{"formula": "Sc3InN4", "sg": "I4/mmm", "xc": "DFT (PBEsol)", "remark": "without LO-TO splitting", "highest phonon wavenumber at q = 0 (without LO–TO splitting) [cm^-1]": 521}
{"formula": "Ga2Al2P3Bi", "sg": "P3m1", "xc": "DFT (PBEsol)", "remark": "without LO-TO splitting", "highest phonon wavenumber at q = 0 (without LO–TO splitting) [cm^-1]": 421}
{"formula": "α-PbO", "sg": "P4/nmm", "case": "+3% biaxial strain in the (110) plane, other dimensions held", "xc": "DFT (LDA)", "remark": "without LO-TO splitting", "highest phonon wavenumber at q = 0 (without LO–TO splitting) [cm^-1]": 416}
{"formula": "Cd2ZnTe3", "sg": "P3m1", "case": "+0.5% biaxial strain in the (0001) plane", "xc": "Stillinger-Weber (force field)", "remark": "without LO-TO splitting", "highest phonon wavenumber at q = 0 (without LO–TO splitting) [cm^-1]": 261}
{"formula": "CaPZr", "sg": "P4/nmm, no. 129", "xc": "PET-MAD-S 1.6 (machine-learned potential)", "remark": "without LO-TO splitting", "highest phonon wavenumber at q = 0 (without LO–TO splitting) [cm^-1]": 280}
{"formula": "AlGaSe4Y6", "sg": "C2/m, no. 12", "xc": "PET-OMAD-S (machine-learned potential)", "remark": "without LO-TO splitting", "highest phonon wavenumber at q = 0 (without LO–TO splitting) [cm^-1]": 295}
{"formula": "F6FeV", "sg": "R-3, no. 148", "case": "+2% biaxial strain parallel to (0001)", "xc": "DFT (r2SCAN)", "remark": "without LO-TO splitting", "highest phonon wavenumber at q = 0 (without LO–TO splitting) [cm^-1]": 554}
{"formula": "Cd3Mg2SSe4", "sg": "R3m, no. 160", "case": "+1.5% equibiaxial strain in (0001), other strain components zero", "xc": "DFT (r2SCAN)", "remark": "without LO-TO splitting", "highest phonon wavenumber at q = 0 (without LO–TO splitting) [cm^-1]": 321}
{"formula": "yttrium indium oxide", "sg": "Pnma, no. 62", "case": "+1.6% equibiaxial strain in (010), other strain components zero", "xc": "r2SCAN+D3(BJ)", "remark": "without LO-TO splitting", "highest phonon wavenumber at q = 0 (without LO–TO splitting) [cm^-1]": 598, "experiment": "unstrained YInO3 (P63cm): highest zone-centre phonon 611 cm⁻¹ (powder, 295 K, Raman)"}
{"formula": "CSi7", "sg": "R3, no. 146", "xc": "DFT (PBEsol)", "remark": "doubtful: the cells may differ in a second way, such as a distortion that only some of them made, so their differences needn't come from the stated change; without LO-TO splitting", "highest phonon wavenumber at q = 0 (without LO–TO splitting) [cm^-1]": 612}
{"formula": "Al2BaGeIn", "sg": "Imm2, no. 44", "xc": "DFT (PBEsol)", "remark": "without LO-TO splitting", "highest phonon wavenumber at q = 0 (without LO–TO splitting) [cm^-1]": 302}
{"formula": "ordered InP0.75As0.25", "sg": "Pmm2, no. 25", "xc": "GFN1-xTB (tight binding)", "remark": "without LO-TO splitting", "highest phonon wavenumber at q = 0 (without LO–TO splitting) [cm^-1]": 341}
{"formula": "SrAgSi3", "sg": "I4mm", "case": "-1.2% biaxial strain in the (110) plane", "xc": "DFT (r2SCAN)", "remark": "without LO-TO splitting", "highest phonon wavenumber at q = 0 (without LO–TO splitting) [cm^-1]": 362}
{"formula": "ditantalum silicide", "sg": "I4/mcm, no. 140", "case": "+2.4% equibiaxial strain in (110), other strain components zero", "xc": "hybrid DFT (HSE06)", "remark": "without LO-TO splitting", "highest phonon wavenumber at q = 0 (without LO–TO splitting) [cm^-1]": 407}
{"formula": "zinc tin antimonide", "sg": "I-42d, no. 122", "case": "+3.6% biaxial strain parallel to (001)", "xc": "PET-OMAD-S (machine-learned potential)", "remark": "without LO-TO splitting", "highest phonon wavenumber at q = 0 (without LO–TO splitting) [cm^-1]": 187}
{"formula": "Ag2BaSi2", "sg": "I4/mmm, no. 139", "case": "-2% biaxial strain parallel to (110)", "xc": "DFT (PBEsol)", "remark": "without LO-TO splitting", "highest phonon wavenumber at q = 0 (without LO–TO splitting) [cm^-1]": 372}
{"formula": "AlRh3Y2", "sg": "R-3m, no. 166", "xc": "DFT (PBEsol)", "remark": "without LO-TO splitting", "highest phonon wavenumber at q = 0 (without LO–TO splitting) [cm^-1]": 381}
{"formula": "Ga3InPSb3", "sg": "P3m1, no. 156", "xc": "DFT (PBEsol)", "remark": "without LO-TO splitting", "highest phonon wavenumber at q = 0 (without LO–TO splitting) [cm^-1]": 311}
{"formula": "InNa5O4", "sg": "P2/m, no. 10", "xc": "DFT (PBEsol)", "remark": "without LO-TO splitting", "highest phonon wavenumber at q = 0 (without LO–TO splitting) [cm^-1]": 455}
{"formula": "monoclinic barium bismuthate", "sg": "C2/m, no. 12", "xc": "MACE-MPA-0 (machine-learned potential)", "remark": "without LO-TO splitting", "highest phonon wavenumber at q = 0 (without LO–TO splitting) [cm^-1]": 446, "experiment": "highest zone-centre phonon 565 cm⁻¹ (breathing-distorted perovskite, Raman scattering)"}
{"formula": "CoRuSi3V", "sg": "R3m, no. 160", "case": "at p = 6 GPa", "xc": "SevenNet-l3i5 (machine-learned potential)", "remark": "without LO-TO splitting", "highest phonon wavenumber at q = 0 (without LO–TO splitting) [cm^-1]": 355}
{"formula": "Ca2MoO5", "sg": "C2, no. 5", "case": "at p = 6 GPa", "xc": "DFT (r2SCAN)", "remark": "without LO-TO splitting", "highest phonon wavenumber at q = 0 (without LO–TO splitting) [cm^-1]": 830}
{"formula": "HfZr3C4", "sg": "Cm", "case": "on the lattice of HfZr3B4", "xc": "DFT (PBEsol)", "remark": "without LO-TO splitting", "highest phonon wavenumber at q = 0 (without LO–TO splitting) [cm^-1]": 517}
{"formula": "Ca2O5Sc2", "sg": "P4/mmm, no. 123", "xc": "DFT (PBEsol)", "remark": "without LO-TO splitting", "highest phonon wavenumber at q = 0 (without LO–TO splitting) [cm^-1]": 786}
{"formula": "CdCu2S4Si", "sg": "Pc, no. 7", "xc": "DFT (r2SCAN)", "remark": "without LO-TO splitting", "highest phonon wavenumber at q = 0 (without LO–TO splitting) [cm^-1]": 514}
{"formula": "Sn7C", "sg": "Pm", "xc": "DFT (PBEsol)", "remark": "without LO-TO splitting", "highest phonon wavenumber at q = 0 (without LO–TO splitting) [cm^-1]": 523}
{"formula": "CS14", "sg": "R-3m", "case": "at 1.5 GPa", "xc": "HSE06+D3", "remark": "without LO-TO splitting", "highest phonon wavenumber at q = 0 (without LO–TO splitting) [cm^-1]": 1566}
{"formula": "Cd5OSe4", "sg": "I-4m2, no. 119", "xc": "SevenNet-l3i5 (machine-learned potential)", "remark": "without LO-TO splitting", "highest phonon wavenumber at q = 0 (without LO–TO splitting) [cm^-1]": 293}
{"formula": "Ti2Cr", "sg": "Cmcm", "xc": "HISS", "remark": "without LO-TO splitting", "highest phonon wavenumber at q = 0 (without LO–TO splitting) [cm^-1]": 337}
{"formula": "Al2GeRu2", "sg": "P-3m1, no. 164", "case": "lattice parameters set to Co2Al2Ge values", "xc": "hybrid DFT (HSE06)", "remark": "without LO-TO splitting", "highest phonon wavenumber at q = 0 (without LO–TO splitting) [cm^-1]": 469}
{"formula": "Ta5V", "sg": "Cmmm, no. 65", "case": "+1.5% biaxial strain parallel to (010)", "xc": "hybrid DFT (HSE06)", "remark": "without LO-TO splitting", "highest phonon wavenumber at q = 0 (without LO–TO splitting) [cm^-1]": 230}
{"formula": "CdSnN2", "sg": "I-42d", "xc": "DFT (r2SCAN)", "remark": "without LO-TO splitting", "highest phonon wavenumber at q = 0 (without LO–TO splitting) [cm^-1]": 673}